When the (021) surface of ZnSnSbP in Cc is calculated with r2SCAN meta-GGA, the E_surf is 0.56 J/m^2.
We ran an index that was given by hand on HfZrCO in R3m (gap: HSE06) (remark: with an index that was given by hand) and found that its mask's best-focus shift between two pitches is 5.9 nm, its thickness needed to block 193 nm light to OD 3 is 77 nm, its contrast of the reticle's dense line/space pattern is 99.0 %, its optical constant n of the film at a wavelength of 193 nm is 1.90 and its extinction coefficient κ of the film at a wavelength of 193 nm is 1.38.
We ran r²SCAN with independent particles and HSE06's gap, at 589 nm on barium digermanate (BaGe2O5) in Pbam and found that its birefringence Δn at 589 nm for a photon energy below the direct gap is 0.073 and its refractive index n at 589 nm (below the direct band gap) is 1.96.
When Na8Sr in I4/mmm is calculated with phonons alone in r²SCAN, at 300 K, the electron MFP at 300 K (r²SCAN, incl. SOC correction if any) is 25.0 nm and the r2SCAN electron-phonon resistivity at 300 K, SOC-corrected where applicable is 7.45 uOhm cm.
When Rb2Zn5Sb4 in Cmcm is calculated with r²SCAN+rVV10, the V/N is 26.2 Å3/atom. As measured, it has a volume of 26.49 Å³/atom (200 K, diffraction).
When Sr2Al2O5 in Ima2 is calculated with r²SCAN+rVV10, the bulk modulus B0 is 143 GPa.
We ran r2SCAN meta-GGA on LuNi4As2 in P42/mnm and found that its bulk modulus B0 is 166 GPa.
We ran Boltzmann equation in r²SCAN+U on GdMoO4Cl in C2/m and found that its off-diagonal share of the phonon thermal conductivity at 300 K in an r2SCAN+U BTE calculation is 16.00 % and its mean relative phonon linewidth at 300 K (BTE, r2SCAN+U) is 4.30 %.
We ran r2SCAN meta-GGA on SrCu4As2 in R-3m and found that its rms electron velocity at the Fermi level is 5.11 10⁵ m/s, its ħω_p,a is 2.88 eV, its plasma frequency for light polarized along b is 2.88 eV and its c-axis plasma frequency is 2.58 eV.
When Ba4Lu6O13 in Iba2 is calculated with r2SCAN meta-GGA, the ion-clamped dielectric constant is 3.89, the frequency of the softest optical mode at the Brillouin-zone center is 46 cm^-1 and the max. Gamma-point phonon frequency (incl. LO/TO splitting) is 746 cm^-1.
When BiSc(BO3)2 in R-3 is calculated with r²SCAN+rVV10, the bulk modulus B0 is 155 GPa.
We ran r2SCAN meta-GGA on ordered AgIn0.5Ga0.5Te2 in I-4 and found that its ρ is 5.84 g/cm3, its decomposition energy (negative if stable) is 2 meV/atom and its crystal binding energy relative to isolated atoms is 2.86 eV/atom.